TiAl [P4/nmm], -1% uniaxial strain along [100] by vdW-DF-cx => computed band gap 0.00 eV; vs expt.: unstrained TiAl (P4/mmm): band gap = 0 eV (metallic, no gap)
ZrSi3O8 [Fmm2], -1% uniaxial strain along [001] by DFT (PBE) => computed band gap 4.87 eV
hexagonal close-packed Mn, at 6 GPa by DFT (PBEsol) => density of states within about 0.2 eV of the Fermi level 1.335 states/eV per atom
FeRu [No. 123] by MACE-MPA-0 (machine-learned potential) (remark: without LO-TO splitting) => top optical phonon 159 cm-1